| Formula | Space group | Functional | Compression modulus [GPa] | lab value |
|---|---|---|---|---|
| LiMn3Ge2Te6 | R-3m | DFT (r2SCAN) | 45 | - |
| Ti5ZnB3N2 | #63 | DFT (PBEsol) | 216 | - |
| Lu$_{2}$Ge$_{2}$O$_{7}$ | C2/m | DFT (r2SCAN) | 142 | - |
| SrBi$_{3}$ | Pm$\bar{3}$m | r2SCAN+rVV10 | 48 | - |
| Fe2Ga | P-3m1 | DFT (r2SCAN) | 159 | - |
| half-Heusler TaIrGe | - | r2SCAN+rVV10 | 221 | - |
| NiAs-type ScTe | - | DFT (PBEsol) | 71 | - |
| Cu$_{4}$CdZnO$_{8}$ | F$\bar{4}$3m | DFT (r2SCAN) | 174 | - |
| Lu$_{2}$ScGaO$_{6}$ | P2$_{1}$/c | DFT (r2SCAN) | 194 | - |
| Cs$_{2}$Hf(O$_{2}$)F$_{4}$ | C2 | r2SCAN+rVV10 | 27 | - |
| Ru$_{2}$Se$_{3}$S | R$\bar{3}$ | r2SCAN+rVV10 | 161 | - |
| La$_{4}$O | Pm$\bar{3}$m | r2SCAN+rVV10 | 49 | - |
| CoMn$_{5}$S$_{4}$ | Pm | DFT (r2SCAN) | 76 | - |
| CuAl3As2Te2 | P-4m2 | DFT (r2SCAN) | 66 | - |
| FeVO$_{4}$ | Cmcm | r2SCAN+U | 101 | FeVO4 (P2/c): bulk modulus = 174 GPa (high-pressure powder XRD) |
| Cu$_{2}$AlBSe$_{4}$ | I$\bar{4}$ | DFT (r2SCAN) | 83 | - |
| Ag$_{2}$CuO$_{4}$ | P2$_{1}$/c | r2SCAN+U | 94 | - |
| TiIrSbO$_{6}$ | P4$_{2}$nm | DFT (r2SCAN) | 237 | - |
| Co4Ni4Cu | I4/mmm | DFT (r2SCAN) | 206 | - |
| MgSeO3 | Pnma | r2SCAN+rVV10 | 99 | - |
| TiAuAl | I4mm | DFT (r2SCAN) | 141 | - |
| CaPt$_{3}$S$_{4}$ | Pm$\bar{3}$n | r2SCAN+rVV10 | 136 | - |
| Ba$_{2}$FeWO$_{6}$ | I4/mmm | r2SCAN+U | 136 | - |
| HfNb$_{3}$C$_{4}$ | P$\bar{3}$m1 | DFT (PBEsol) | 301 | - |
| KFeOS | Cmcm | DFT (r2SCAN) | 39 | - |
| orthorhombic ZnGeN2 | Pna21 | DFT (r2SCAN) | 186 | - |
| ZnGa$_{3}$ | Cm | DFT (r2SCAN) | 64 | - |
| MoZnGa3 | #166 | DFT (r2SCAN) | 88 | - |
| LiAg$_{3}$Sc$_{4}$S$_{8}$ | R$\bar{3}$m | DFT (r2SCAN) | 76 | - |
| LiBiTe$_{2}$ | R$\bar{3}$m | r2SCAN+rVV10 | 34 | - |
| Ca$_{4}$TlPb$_{3}$ | Im$\bar{3}$m | DFT (PBEsol) | 37 | - |
| Sr2AgCd2V3O12 | I41/acd | DFT (r2SCAN) | 96 | - |